Calculated properties

Compound, Space group, Case, Method, Remark, Atomic volume [Å3/atom], lab value
Mg2La2Sb2C, I4/mmm, -, HSE, -, 25.1, -
C3H20N4S10, Fmm2, -, PET-OMAD-S+D3(BJ) (machine-learned potential), -, 12.7, -
Mg2Y3Sn, P-3m1, -, r²SCAN, -, 26.7, -
Sr2Ag2PSb, P-6m2, under biaxial strain of +3% in the (10-10) plane, GGA-PBEsol, -, 26.1, -
Ta7VC4, Pm, -, HSE, -, 13.4, -
UCuSb2, P4/nmm, -, BEEF-vdW, -, 23.2, -
Ta3Pt2, I4/mmm, -, EAM (force field), doubtful: it relaxed to a cell whose proportions differ from the given one's by over 8%, 17.3, -
CuGaBr4, I-4, -, r²SCAN, -, 29.7, -
TaSi2 (tantalum disilicide), C2/m, under uniaxial strain of -1% in the [001] direction, GGA-PBEsol, -, 15.8, unstrained TaSi2 (P6422): volume = 14.47 Å³/atom (diffraction)
RbPbBr3 (rubidium lead bromide), R-3c, -, r²SCAN, -, 39.4, -
Ta2Co3NiSi6, R3m, -, r²SCAN, -, 13.8, -
NbMo, Pm-3m, -, DFT-LDA, -, 16.1, -